AsSeI (P21/c): calculated and measured properties

Volume. Calculations give 34.82 Å³/atom with GGA-PBE, 30.52 Å³/atom with optB88-vdW, 26.86 Å³/atom with DFT-LDA, 33.36 Å³/atom with r2SCANh, 28.04 Å³/atom with vdW-DF-cx, 36.24 Å³/atom with vdW-DF2, 30.52 Å³/atom with revTPSS, 29.88 Å³/atom with GGA-PBEsol, 29.14 Å³/atom with rev-vdW-DF2, 54.44 Å³/atom with AM05, 34.45 Å³/atom with HSE06 hybrid DFT, 27.09 Å³/atom with revPBE+D3, 31.56 Å³/atom with SCAN and 32.82 Å³/atom with r2SCAN meta-GGA. Measurements give 30.09 Å³/atom (diffraction).